Computed values

## CaSrN [C2/m]
vdW-DF-cx results
formation energy: -0.78 eV per atom

## orthorhombic Ba2SiO4 [Pnma]
r²SCAN results
formation energy: -3.26 eV per atom
observed: formation enthalpy = -2297 kJ/mol (298 K, calorimetry)

## TiSi15C16 [P3m1]
r2SCANh results
formation energy: -0.28 eV per atom

## CdMg2As2 [P-3m1]
r²SCAN results
formation energy: -0.52 eV per atom

## Ga4Cu3PS6 [R3]
r²SCAN results
formation energy: -0.69 eV per atom

## RuTi16Mg15O48 [R3]
r²SCAN results
formation energy: -3.17 eV per atom

## Tc4Mo4Ge8Si8H [P1], spin-paired calculation
r²SCAN results
formation energy: -0.24 eV per atom

## Ta13C12Sb2 [P-3m1]
r²SCAN results
formation energy: -0.62 eV per atom

## V2HfC2 [R-3m]
r²SCAN results
formation energy: -0.65 eV per atom

## Ta3C2 [R-3m]
r²SCAN results
formation energy: -0.71 eV per atom

## ZrZnK2Se4 [Fddd]
r2SCAN+rVV10 results
formation energy: -1.32 eV per atom

## Os4Pb4O13 [F-43m]
r²SCAN results
formation energy: -1.23 eV per atom